HgZnSe2 (space group R3m) / Stillinger-Weber (force field) / V/N 25 Å3/atom
cubic Laves phase LuAl2 (space group Fd-3m), neutral Lu vacancy, 24-atom cell, Al-rich / GGA-PBEsol (remark: doubtful) / formation enthalpy 0.8 eV
InS (space group P63/mmc) / r²SCAN+D3(BJ) / V/N 26 Å3/atom [experiment: InS (Pnnm): volume = 23.29 Å³/atom (diffraction)]
CdHgSeTe (space group R3m), (11-20) slab, 6.7-Å-thick slab / HSE / calculated lowest direct bandgap 1.682 eV